Calculated properties

formula; space group; system; method; remark; calculated energy band gap [eV]; measured
RbKAgTiOF5; Imm2; -; DD-r2SCANH+SOC; -; 7.19; -
Rh2AlSi2; C2/m; -; DFT-HSE06; -; 0.00; -
zirconium niobium nitride ZrNbN2; P4/mmm, tetragonal; +2.25% shear deformation between [110] and [001]; DFT-r2SCAN; -; 0.00; -
calcium aluminum tin oxide CaAl2SnO6; R3, rhombohedral; -; DFT-HSE06; -; 4.29; -
cesium sodium phosphide CsNa2P; R-3m, rhombohedral; -; DFT-r2SCAN; -; 0.62; -
HfNi2Si2; I4/mmm; +1% uniaxial strain along [001]; DFT-PBEsol; -; 0.00; -
titanium niobium carbide TiNb3C2; P3m1, trigonal; -; DFT-r2SCAN; -; 0.00; -
BiSb3S4Te2; Cm; +2% uniaxial strain along [010], other dimensions held; HISS; -; 1.07; -
sodium iridium telluride NaIrTe2; P63/mmc, hexagonal; +0.75% biaxial strain parallel to (0001); DFT-HSE06; -; 1.01; -
In2Ga4PAs5; Pmm2, orthorhombic; -; DD-RSH-CAM; -; 1.06; -
Hf2MoSiC4; P3m1, trigonal; ε_[1-100] = +2.25%, uniaxial; DFT-HSE06; -; 0.00; -
ruthenium copper bismuth oxide RuCuBi2O6; R3, rhombohedral; pressure: 4 GPa; DFT-HSE06; "not the ground state; doubtful"; 0.93; -
Hf4SeS; Amm2, orthorhombic; -; DFT-PBEsol; -; 0.00; -
YCo2P2; I4/mmm; -; DFT-HSE06; -; 0.00; -
barium lutetium oxide Ba3Lu4O9; R32, rhombohedral; -; SCAN0; -; 5.67; Ba3Lu4O9 (R3): band gap = 5.64 eV (powder, diffuse reflectance)
InSiS3; P-31m, trigonal; -0.5% biaxial strain parallel to (0001); r2SCAN+D4; -; 1.74; -